Calculated properties

In9Ag17 (space group Cm), compare: mixture; LDA; volume in LDA 17.77 Å³ per atom; formation energy in LDA -0.073 eV per atom
GaHf (space group Pbcm), compare: structure; LDA; volume in LDA 17.36 Å³ per atom; formation energy in LDA -0.573 eV per atom [observed: volume = 18.35 Å³/atom (diffraction)]
ScHf (space group P-6m2), compare: elements; LDA; volume in LDA 21.33 Å³ per atom; formation energy in LDA 0.008 eV per atom; largest moment on an atom in LDA 0.00 μB
Ni4Li3Ge2 (space group P-3m1), compare: mixture; LDA; volume in LDA 10.79 Å³ per atom; formation energy in LDA -0.385 eV per atom; largest moment on an atom in LDA 0.00 μB
Co2Hf3Si3 (space group Cmcm), compare: mixture; LDA; volume in LDA 14.40 Å³ per atom; formation energy in LDA -0.930 eV per atom; largest moment on an atom in LDA 0.00 μB
ZnCa2Si2O7 (space group P-421m), compare: mixture; LDA; volume in LDA 12.12 Å³ per atom; formation energy in LDA -3.075 eV per atom [observed: volume = 12.80 Å³/atom (diffraction)]
ordered Hf0.5Zr2.5C2 (space group C2/m), compare: mixture; LDA; volume in LDA 14.80 Å³ per atom; formation energy in LDA -0.776 eV per atom
Fe2CuGe2 (space group Pmma), compare: mixture; LDA; volume in LDA 12.21 Å³ per atom; formation energy in LDA -0.145 eV per atom; largest moment on an atom in LDA 0.96 μB [observed: volume = 13.39 Å³/atom (diffraction)]
HfNi4As2 (space group P42/mnm), compare: elements; LDA; volume in LDA 12.49 Å³ per atom; formation energy in LDA -0.574 eV per atom; largest moment on an atom in LDA 0.00 μB
Al2Zr5C3 (space group R-3m), compare: mixture; LDA; volume in LDA 15.86 Å³ per atom; formation energy in LDA -0.762 eV per atom
CaAl2O4 (space group P21/m), compare: mixture; LDA; volume in LDA 9.99 Å³ per atom; formation energy in LDA -3.437 eV per atom [observed: CaAl2O4 (P21/c): volume = 12.76 Å³/atom (diffraction), formation enthalpy = -560 kcal/mol (298 K)]
Ti2ZnN (space group Cmcm), compare: mixture; LDA; volume in LDA 11.96 Å³ per atom; formation energy in LDA -1.300 eV per atom